Computed values

Q: What does HSE06@PBE give for β-MgCl2 (P-3m1)?
A: The computed minimum vertical band gap is 6.918 eV.
Experimentally, MgCl2 (R-3m) has a band gap of 9.2 eV.

Task: estimate the PBE0 result for ordered Si0.5Sn0.5 (P6_3mc).
Answer: computed minimum vertical band gap 1.486 eV

Q: What does r2SCAN give for Zn2YLaCs2Te6 (C2/m) (-1% uniaxial strain along [001])?
A: The computed minimum vertical band gap is 1.908 eV.

Q: What does PBE give for Pb2ZrTiO6 (lead zirconium titanium oxide) (R3m)?
A: The computed minimum vertical band gap is 2.693 eV.

Q: What does HSE06@PBE give for La2O3 (lanthanum oxide) (P6/mmm)?
A: The computed minimum vertical band gap is 3.532 eV.
In experiments on La2O3 (C-form, Ia-3), the optical gap is 5.6 eV (film, onset of strong absorption, UV absorption edge).

Q: What does GW (G₀W₀@PBE) give for RuSi (P213) (on the lattice of FeSi) (remark: doubtful: the step to a band edge, which was taken from another method's bands, may not hold here)?
A: The computed minimum vertical band gap is 0.579 eV.
Experimentally, unstrained RuSi (P213) has a band gap of 0.26 eV (electrical transport).

Q: What does revPBE+D3 give for ordered GaSe0.5S0.5 (P6_3mc) (+1.5% biaxial strain in the (0001) plane, other dimensions held)?
A: The computed minimum vertical band gap is 0.778 eV.

Q: What does PBE0@PBE give for In2GaAlN4 (indium gallium aluminum nitride) (Pm) (+3% biaxial strain in the (010) plane)?
A: The computed minimum vertical band gap is 2.049 eV.

Q: What does HSE06@PBE give for a freestanding sheet of GaS (gallium sulfide) (+1.6% uniaxial strain in its plane, at right angles to a shortest lattice vector)?
A: The computed minimum vertical band gap is 3.248 eV.

Task: estimate the PBE result for cubic CsPbBr3 (Pm-3m) (-1.6% uniaxial strain along [111]).
Answer: computed minimum vertical band gap 1.488 eV

Q: What does AM05 give for ScAlAs2 (scandium aluminum arsenide) (P3m1) (at 4 GPa)?
A: The computed minimum vertical band gap is 1.589 eV.

Q: What does PBEsol give for Sc2CS (P3m1) (-1.5% biaxial strain in the (0001) plane)?
A: The computed minimum vertical band gap is 1.170 eV.

Task: estimate the WC result for Pb3ZrTi2O9 (lead zirconium titanium oxide) (Pmm2) (+2% biaxial strain in the (001) plane).
Answer: computed minimum vertical band gap 2.256 eV

Q: What does PBEsol give for S (P3_121)?
A: The computed minimum vertical band gap is 2.361 eV.

Q: What does GW (G₀W₀@PBE) give for SiSSe (P3m1)?
A: The computed minimum vertical band gap is 2.289 eV.

Task: estimate the HSE06 result for ScGe2SbTe5 (P3m1) (at 2 GPa) (remark: doubtful: the step to a band edge, which was taken from another method's bands, may not hold here).
Answer: computed minimum vertical band gap 0.484 eV